1. Ag4Pd4Pt (I4/mmm), [001] axis strained uniaxially by -2%: PET-OMat-S (machine-learned potential) (remark: without LO-TO splitting) maximum zone-center phonon frequency (no LO-TO splitting) 166 cm-1
2. HfPtSi (F-43m): DFT (PBEsol) (remark: without LO-TO splitting) maximum zone-center phonon frequency (no LO-TO splitting) 264 cm-1
3. Pt2SSe3 (Cm), P = 4 GPa: rVV10 (remark: without LO-TO splitting) maximum zone-center phonon frequency (no LO-TO splitting) 293 cm-1
4. CuYGe (P63mc): PET-OMAD-S (machine-learned potential) (remark: without LO-TO splitting) maximum zone-center phonon frequency (no LO-TO splitting) 229 cm-1
5. delta-gallium selenide (P63mc), [11-20] axis strained uniaxially by +2%: CHGNet 0.3.0+D3(BJ) (machine-learned potential) (remark: without LO-TO splitting) maximum zone-center phonon frequency (no LO-TO splitting) 204 cm-1 [lab value: unstrained GaSe (ε, P-6m2): highest zone-centre phonon = 307.8 cm⁻¹ (298 K, A1' mode, Raman)]
6. H6LaRh (R-3m): PET-OMAD-S (machine-learned potential) (remark: doubtful: it relaxed to a cell whose proportions differ from the given one's by over 8%; without LO-TO splitting) maximum zone-center phonon frequency (no LO-TO splitting) 2021 cm-1
7. TaRh2Al (P4/mmm): hybrid DFT (HSE06) (remark: without LO-TO splitting) maximum zone-center phonon frequency (no LO-TO splitting) 346 cm-1
8. SSn6Te5 (P-3m1), P = 4 GPa: DFT (PBEsol) (remark: without LO-TO splitting) maximum zone-center phonon frequency (no LO-TO splitting) 200 cm-1
9. NbTa3 (Immm), P = 8 GPa: DFT (PBEsol) (remark: without LO-TO splitting) maximum zone-center phonon frequency (no LO-TO splitting) 204 cm-1
10. CsNa2RbS2 (P4mm): vdW-DF2 (remark: without LO-TO splitting) maximum zone-center phonon frequency (no LO-TO splitting) 211 cm-1
11. rock-salt titanium carbide, [110] axis strained uniaxially by +1.5%: DFT-LDA (remark: without LO-TO splitting) maximum zone-center phonon frequency (no LO-TO splitting) 558 cm-1
12. PbSe3Te2Zn4 (Cm): DFT (PBEsol) (remark: without LO-TO splitting) maximum zone-center phonon frequency (no LO-TO splitting) 221 cm-1
13. O8PbRb2Se2 (R-3m): DFT (PBEsol) (remark: without LO-TO splitting) maximum zone-center phonon frequency (no LO-TO splitting) 882 cm-1
14. CdSn2As2 (R-3m), +3% shear strain between [11-20] and [1-100]: DFT (r2SCAN) (remark: without LO-TO splitting) maximum zone-center phonon frequency (no LO-TO splitting) 184 cm-1
15. α-Ta2C (P-3m1): hybrid DFT (HSE06) (remark: without LO-TO splitting) maximum zone-center phonon frequency (no LO-TO splitting) 678 cm-1
16. Ag2GeHgSe3Te (Cm), P = 3 GPa: PET-OMAD-S+D3(BJ) (machine-learned potential) (remark: without LO-TO splitting) maximum zone-center phonon frequency (no LO-TO splitting) 302 cm-1
17. SnGe7C4 (P3m1), -0.5% uniaxial strain along [11-20]: DFT (PBEsol) (remark: without LO-TO splitting) maximum zone-center phonon frequency (no LO-TO splitting) 664 cm-1
18. Ba2MnO6Te (Fm-3m), +0.75% biaxial strain parallel to (001): PBE0 (remark: not the ground state; without LO-TO splitting) maximum zone-center phonon frequency (no LO-TO splitting) 714 cm-1
19. BeCdTe4Zn2 (P-4m2): PET-OMat-S (machine-learned potential) (remark: without LO-TO splitting) maximum zone-center phonon frequency (no LO-TO splitting) 438 cm-1
20. ZnCuTeF (P4/nmm): PET-MAD-S 1.6 (machine-learned potential) (remark: without LO-TO splitting) maximum zone-center phonon frequency (no LO-TO splitting) 305 cm-1
21. MnO6Sn2Zn (R3): HISS (remark: without LO-TO splitting) maximum zone-center phonon frequency (no LO-TO splitting) 673 cm-1
22. BiSbTi2Zr2 (I4mm): DFT (r2SCAN) (remark: without LO-TO splitting) maximum zone-center phonon frequency (no LO-TO splitting) 290 cm-1
23. Se6Ti2Zr (P-3m1), [1-100] axis strained uniaxially by -2.4%: rVV10 (remark: without LO-TO splitting) maximum zone-center phonon frequency (no LO-TO splitting) 281 cm-1
24. BrF2Na (P63/mmc), P = 12 GPa: hybrid DFT (HSE06) (remark: without LO-TO splitting) maximum zone-center phonon frequency (no LO-TO splitting) 606 cm-1
25. PtAu5 (Cmmm), -3.6% biaxial strain in the (100) plane: SevenNet-l3i5 (machine-learned potential) (remark: without LO-TO splitting) maximum zone-center phonon frequency (no LO-TO splitting) 141 cm-1
26. silica (Ibam), [100] axis strained uniaxially by -3.6%: DFT (r2SCAN) (remark: without LO-TO splitting) maximum zone-center phonon frequency (no LO-TO splitting) 1236 cm-1 [lab value: unstrained SiO2 (rutile (stishovite), P42/mnm): highest zone-centre phonon = 967 cm⁻¹ (Raman scattering)]
27. C2FNO (P-1): HSE06+D3 (remark: without LO-TO splitting) maximum zone-center phonon frequency (no LO-TO splitting) 2410 cm-1
28. CGaZr3 (Pm-3m): hybrid DFT (HSE06) (remark: without LO-TO splitting) maximum zone-center phonon frequency (no LO-TO splitting) 613 cm-1
29. C5HfSi4 (P3m1): SevenNet-0 (machine-learned potential) (remark: without LO-TO splitting) maximum zone-center phonon frequency (no LO-TO splitting) 852 cm-1
30. Al2GaIn3Sb6 (P31m), -0.75% biaxial strain parallel to (0001): SevenNet-0 (machine-learned potential) (remark: without LO-TO splitting) maximum zone-center phonon frequency (no LO-TO splitting) 275 cm-1
31. ZrSn2S5Se (P3m1): r²SCAN+D3(BJ) (remark: without LO-TO splitting) maximum zone-center phonon frequency (no LO-TO splitting) 358 cm-1
32. AlCoIrTi (F-43m), P = 16 GPa: SevenNet-l3i5 (machine-learned potential) (remark: without LO-TO splitting) maximum zone-center phonon frequency (no LO-TO splitting) 300 cm-1